Ni2AlSi (space group Fm-3m) by DFT (r2SCAN) → volume 11.2 Å³/atom
LaGa3O3 (space group R3m) by DFT (r2SCAN) → net moment 0.00 μB/atom
Ti2MnIn (space group Fm-3m), double counting: fixed, bands: pbesol, kelvin: 600 by PBEsol+DMFT at 600 K with a fixed double counting, paramagnetic → paramagnet's gap by DMFT 0.0 eV, mass enhancement by DMFT 2.17, electronic heat capacity coefficient γ by DMFT, per formula unit 9.9 mJ/(mol K²), lasting local moment by DMFT 1.81 μB, instantaneous local moment by DMFT 2.63 μB
Sr5P2O2 (space group P4/nmm) by DFT (r2SCAN) → density 3.95 g/cm³, energy above competing phases 57 meV/atom, cohesive energy 4.37 eV/atom
Na2Mn2GaTe5 (space group C2) by DFT (r2SCAN) → volume 32.2 Å³/atom
Cu2NiCl6 (space group C2/m) by LDA+U → twist of the spin spiral, by the generalised Bloch theorem 0 ° per nm
Cr5B (space group P-3m1) by DFT (r2SCAN) → largest atomic moment 2.07 μB, magnetisation 0.52 T, size of the spin polarisation at Fermi level 100 %
CuFeO2 (cuprous ferrite) (space group Pc) by r²SCAN+U → shear modulus 15 GPa, Young's modulus 38 GPa
ZrTa2N2 (space group R-3m) by DFT (PBEsol) → energy of formation -1.33 eV/atom
TiNb3B8 (space group P6/mmm) by DFT (r2SCAN) → energy of formation -0.85 eV/atom
NdCo2In (001) (space group Pmma) by DFT (r2SCAN) → surface energy 0.72 J/m2
SrTiC (space group P4/nmm) by DFT (r2SCAN) → energy of formation -0.51 eV/atom
LuCuO3 (space group Cmc2_1) by r²SCAN+U → shear modulus 72.5 GPa, Young's modulus 189 GPa
FeCo (space group P6_3/mmc) by DFT (r2SCAN) → net moment 2.32 μB/atom; vs experiment: FeCo (Pm-3m): net moment 2.42 μB/atom (at room temperature, by vibrating sample magnetometry, on an annealed powder)
K4BeP2 (space group Fdd2) by diffusion Monte Carlo on cohesion (with LDA's fixed nodes, against r²SCAN) → correction by diffusion Monte Carlo to the cohesive energy -0.05 eV per atom
chalcopyrite-type CuPN2 (112) by DFT (r2SCAN) (remark: may be polar) → surface energy 1.63 J/m2
Mo2Mn4Zn5Al2B2 (space group Cmmm) by DFT (r2SCAN) → largest atomic moment 3.84 μB, magnetisation 0.00 T, size of the spin polarisation at Fermi level 0.00 %, lead of parallel spins over the best other order -20 meV per magnetic atom
Gd2CrNiSi4 (space group Pmmn) by DFT (r2SCAN) → largest atomic moment 7.10 μB, magnetisation 0.00 T, size of the spin polarisation at Fermi level 0.00 %, lead of parallel spins over the best other order -107 meV per magnetic atom
In2SnO5 (space group C2/c) by r²SCAN+rVV10 → energy of formation -1.89 eV/atom
Au2SbI (space group P-1) by r²SCAN+rVV10 → volume 26.8 Å³/atom
TaN (tantalum nitride) (space group P3m1) by DFT (r2SCAN) → bulk modulus 360 GPa; vs experiment: TaN (phase not stated): bulk modulus 288 GPa
KTlRhMo2O3(PO4)3 (space group P2_1/m) by r²SCAN+U → energy of formation -2.06 eV/atom
GaAl2MoTe6 (space group P-42m) by r²SCAN+rVV10 → net moment 0.00 μB/atom
CaCr6Sn (space group Pmma) by DFT (r2SCAN) → largest atomic moment 2.99 μB, magnetisation 0.00 T